First-principles data

r²SCAN gives Cs1 Fe1 Mn1 N2 in I-4m2 an energy of formation of -0.34 eV per atom.

LAK gives CaZnSi in Pnma a volume of 20.0 Å³ per atom.

r²SCAN predicts that Mg1 Ni2 Sc2 in P4/mbm (ISPIN = 1) has a density of 4.51 g/cm³, a cohesive energy of 4.17 eV/atom and a states at Fermi level of 0.86 per eV per atom.

r2SCAN+rVV10 gives C2 In1 N4 Tl1 in I-42d a theoretical band gap of 3.04 eV.

r²SCAN predicts that Nb2 Sn1 Ti2 in R-3m has a shear modulus of 48 GPa and a Young's modulus of 129 GPa.

HSE06 gives Br9 Hf2 Tl3 in P6_3/m a theoretical band gap of 1.35 eV.

r²SCAN gives CsRbPt in Pnma a density of 6.04 g/cm³, an energy above competing phases of 66 meV/atom and a cohesive energy of 2.45 eV/atom.

r²SCAN gives B4 C1 O6 Si1 in F-43m a volume of 7.4 Å³ per atom.

r²SCAN predicts that B2 Ni3 Si1 Ta3 in P-62m has a shear modulus of 152.1 GPa and a Young's modulus of 383 GPa.

PBE predicts that YMoB3 in Cmcm has a bulk modulus of 208 GPa.

r2SCAN+rVV10 predicts that Ca1 F3 K1 in R3c has an energy of formation of -3.75 eV per atom.

r2SCAN+D4 gives H1 O2 Rh1 in Pmn2_1 a strongest infrared line of 1769 cm⁻¹, a strength of the strongest infrared line of 3542 km/mol per formula unit, a strength per volume of all the infrared lines of 204.01 km/mol per Å³ and a highest vibration at Γ, without the longitudinal shift of 1769 cm⁻¹.

PBE predicts that Se2 Ta1 in P6_3/mmc has a volume of 24.9 Å³ per atom. Measurements on it find a volume of 21.58 Å³/atom (diffraction).

r²SCAN predicts that LiAlVN3 in Cc has a volume of 11.0 Å³ per atom.

r²SCAN predicts that La2Ir2Zn in Immm has a density of 10.97 g/cm³, an energy above competing phases of -5 meV/atom, a cohesive energy of 5.44 eV/atom and a states at Fermi level of 0.65 per eV per atom.

r2SCAN+rVV10 predicts that Cs2AgAsCl6 in Amm2 has a net moment of 0.00 μB per atom.